First-principles data

When S substituting for Se (site 8 of 8) in Cd5Hg2ZnSe8 (space group P1) (1 in 16) is calculated with r2SCAN, the lattice parameter along the a axis is 4.287 Å, the b-axis lattice constant is 8.229 Å, the lattice constant c is 13.36 Å, the average bond length at the dopant site (4 nearest neighbors) is 2.561 Å and the change in cell volume per atom is -0.801 %.

When half-Heusler TiNiSi (110) (5.9 Å thick) is calculated with PBEsol (remark: doubtful: it includes the strain energy of another functional's geometry), the surface energy is 2.58 J/m2.

When ordered In$_{0.5}$Ga$_{0.5}$P$_{0.5}$Sb$_{0.5}$ (space group Pm, No. 6) is calculated with PBEsol, the calculated density is 5.215 g/cm3, the avg. NN distance r$_{NN}$ is 2.488 Å, the lattice parameter along the a axis is 7.342 Å, the b-axis lattice constant is 4.234 Å, the lattice constant c is 10.36 Å and the cell angle beta (conventional cell) is 90.05 °.

When In$_3$GaScAlN$_6$ (space group Cm, No. 8) is calculated with AM05, the E$_f$ is -0.63 eV/atom.

When a nanosheet of diantimony tritelluride (Sb$_2$Te$_3$) (space group Pnma, No. 62) (number of layers: 1) is calculated with PBE+D3(BJ), the avg. NN distance r$_{NN}$ is 2.919 Å, the vertical distance between the top and bottom atoms is 6.638 Å, the lattice parameter along the a axis is 4.238 Å and the b-axis lattice constant is 10.25 Å.

When a nanosheet of Cd$_2$ZnCl$_6$ (space group C2/m, No. 12) (number of layers: 1) is calculated with HSE06@PBE, the valence band maximum below the vacuum level is 8.91 eV.

We ran r2SCAN+D3(BJ) on a nanosheet of As$_2$SSe$_2$ (space group Cm, No. 8) (number of layers: 1) (remark: doubtful) and found that its electron affinity is 4.23 eV.

We ran PBE on HfTiCSi (space group Pmc2$_1$, No. 26) and found that its lattice parameter along the a axis is 3.327 Å, its b-axis lattice constant is 4.806 Å and its lattice constant c is 6.627 Å.

We ran r2SCAN on Bi-site Sb in BiPd (space group P6$_3$/mmc, No. 194) (25% Sb-doped) and found that its density of states within about 0.4 eV of the Fermi energy is 0.454 states/eV per atom.

We ran HSEsol on HfVO$_4$ (010) (space group Cmmm, No. 65) (6.6 Å thick) and found that its magnetic moment per atom is 0.17 Bohr magnetons per atom.

We ran WC on a (100) film of Zr2Zn (about 8 Å thick) and found that its computed energy band gap is 0.00 eV.

In the lab, GeS (Pnma) shows a band gap of 1.6 eV (nanostructure, 60 layers, absorption edge). We ran PBE0@PBE on a nanosheet of germanium(II) sulfide (GeS) (space group R3m, No. 160) (2-layer-thick film) and found that its computed energy band gap is 2.75 eV.